Calculated properties

Calculations on La₂Be₂GeSi [#186] with DFT-r2SCAN yield a net magnetic moment of 0.2 μB/atom.
With DFT-r2SCAN, we obtain for SrZr₃CS₅ [#36] a volume of 21 Å³/atom.
With DFT-r2SCAN, we obtain for FeNiB [#69] a bulk modulus of 254 GPa.
With r2SCAN+U, we obtain for NaNi₂In₃O₇ [#166] a theoretical band gap of 0.0 eV.
With DFT-r2SCAN, we obtain for Ta₅BN₂ [#166] a shear modulus of 124.8 GPa and a Young's modulus of 327 GPa.
Calculations on MgCoSb₂ [#166] with r2SCAN+rVV10 yield a net magnetic moment of 0.0 μB/atom.
With r2SCAN+U, we obtain for Na₂CrReO₆ [#14] a bulk modulus of 142 GPa.
Calculations on Fe₉Pd₃N₂ [#164] with DFT-r2SCAN yield a formation energy of -0.1 eV/atom.
With DFT-r2SCAN, we obtain for SrCrO2 [Cmcm] a formation energy of -2.5 eV/atom.
With r2SCAN+U, we obtain for CuZnO₂ [#65] a net magnetic moment of 0.0 μB/atom.
Calculations on Zn₂GaMoO₅ [#156] with DFT-r2SCAN yield a bulk modulus of 176 GPa.
With r2SCAN+rVV10, we obtain for LaNdMn₂As₂Te₂ [#25] (remark: 4f moments left out) a largest atomic moment of 4.02 μB, a magnetisation of 0.00 T and a lead of parallel spins over the best other order of -367 meV per magnetic atom.
With derived from AFQMC on cohesion (with the RPA's size correction), we obtain for BaGeTeO₆ [#149] a correlation contribution to the cohesive energy of 2.27 eV per atom.
Calculations on TiMo₂In [#99] with DFT-r2SCAN yield a density of 8.64 g/cm³, an energy above competing phases of 108 meV/atom, a cohesive energy of 4.66 eV/atom and a states at Fermi level of 0.63 per eV per atom.
With DFT-r2SCAN, we obtain for Cd₅Mn₂Fe₈Ga₆S₂₈ [#121] (remark: the magnetic order is undecided) a largest atomic moment of 4.05 μB, a magnetisation of 0.11 T and a lead of parallel spins over the best other order of -463 meV per magnetic atom.
Calculations on VCu [#11] with DFT-r2SCAN yield a largest atomic moment of 1.33 μB, a magnetisation of 0.00 T and a size of the spin polarisation at Fermi level of 0.00 %.
With DFT-r2SCAN, we obtain for TbCr₃Te₃ [#164] a bulk modulus of 52 GPa.
Measurements on HBO2 (P21/c) find a volume of 8.87 Å³/atom (diffraction). With DFT-r2SCAN, we obtain for HBO₂ [#19] a volume of 7 Å³/atom.
Experimentally, KClO3 (P21/m) has a formation enthalpy of -93.5 kcal/mol (298 K). With DFT-r2SCAN, we obtain for KClO3 [P-43m] a formation energy of -0.8 eV/atom.
With DFT-HSE06, we obtain for CaFe2O4 [P21] a net magnetic moment of 0.0 μB/atom.
Calculations on Cr6Co3NiSi2C2 [Ima2] with DFT-r2SCAN yield a bulk modulus of 226 GPa.
Calculations on the (100) surface of Na2HgSn [Cmcm] with r2SCAN+rVV10 yield a surface energy of 0.4 J/m2.
With DFT-r2SCAN, we obtain for Mg2TaO4 [Imm2] (no spin) a density of 6.17 g/cm³ and a cohesive energy of 6.16 eV/atom.
Calculations on the (112) facet of Ca₃TbAlTi₃O₁₂ [#73] with DFT-r2SCAN yield a surface energy of 1.4 J/m2.
With r2SCAN with spin-orbit coupling in second variation, we obtain for Fe₂NiGa [#129] an orbital moment of the most magnetic atom in r2SCAN of 0.042 μB.
With r2SCAN+rVV10, we obtain for TeSe5 [C2] a net magnetic moment of 0.0 μB/atom.
With DFT-r2SCAN, we obtain for Na₇Ni₃Al₁₀O₂₄ [#38] (remark: the magnetic order is undecided) a largest atomic moment of 1.98 μB, a magnetisation of 0.08 T and a lead of parallel spins over the best other order of -0.1 meV per magnetic atom.
With DFT-r2SCAN, we obtain for AlRhO3 [Pc] (no spin) a density of 6.16 g/cm³, a cohesive energy of 5.54 eV/atom and a states at Fermi level of 0.394 per eV per atom.
With r2SCAN+rVV10, we obtain for Bi4TeS5 [P21/m] a density of 6.67 g/cm³, an energy above competing phases of 13 meV/atom and a cohesive energy of 3.22 eV/atom.
With r2SCAN+U, we obtain for CsLaFe₁₂O₂₀ [#196] a largest atomic moment of 3.64 μB, a magnetisation of 0.00 T and a lead of parallel spins over the best other order of -301 meV per magnetic atom.
With DFT-r2SCAN, we obtain for Zr3PtB3 [Amm2] a net magnetic moment of 0.0 μB/atom.
With DFT-r2SCAN, we obtain for Ti2RuO [C2/m] a largest atomic moment of 0.36 μB, a magnetisation of 0.00 T, a size of the spin polarisation at Fermi level of 0.00 % and a lead of parallel spins over the best other order of -6 meV per magnetic atom.